First-principles data

| Formula | Space group | Theory | Remark | ω$_{max}$(Γ) [cm^-1] | expt. |
|---|---|---|---|---|---|
| BaBC3N3 | R-3c | r2SCAN | without LO-TO splitting | 2168 | - |
| cubic TaKO$_{3}$ | - | r2SCAN | without LO-TO splitting | 530 | highest zone-centre phonon 543 cm⁻¹ (powder, 300 K, infrared reflectivity) |
| MgHF | C2/m | HSE06 | without LO-TO splitting | 1247 | - |
| VTi$_{2}$SrNaSiO$_{10}$ | C2 | r2SCAN | without LO-TO splitting | 962 | - |
| RbB$_{2}$F$_{7}$ | Cm | r2SCAN+rVV10 | without LO-TO splitting | 1229 | - |
| ThMg$_{2}$SiN$_{4}$ | I$\bar{4}$2m | r2SCAN | without LO-TO splitting | 757 | - |
| AlLuO$_{3}$ perovskite | - | r2SCAN+rVV10 | without LO-TO splitting | 735 | - |
| K$_{2}$MgF$_{4}$ (potassium magnesium fluoride) | I4/mmm | r2SCAN | without LO-TO splitting | 495 | - |
| α-V$_{2}$Pb$_{3}$O$_{8}$ | C2 | r2SCAN | without LO-TO splitting | 850 | - |
| ScTiTaO$_{6}$ (scandium titanium tantalum oxide) | P2$_{1}$/c | r2SCAN | without LO-TO splitting | 851 | - |
| In$_{2}$Te$_{3}$O$_{9}$ | Pnma | r2SCAN | without LO-TO splitting | 731 | - |
| Lu2ReO4F5 | C2/c | r2SCAN | without LO-TO splitting | 1023 | - |
| InVO$_{4}$ (indium vanadium oxide) | I4$_{1}$/a | r2SCAN | without LO-TO splitting | 833 | InVO4 (Cmcm): highest zone-centre phonon 918 cm⁻¹ (Raman) |
| Ga$_{4}$SiP$_{2}$S | I$\bar{4}$ | r2SCAN | without LO-TO splitting | 414 | - |
| PaO$_{2}$Br | Cmcm | r2SCAN | without LO-TO splitting | 584 | - |
| KNO$_{2}$ | Imm2 | r2SCAN | without LO-TO splitting | 1355 | - |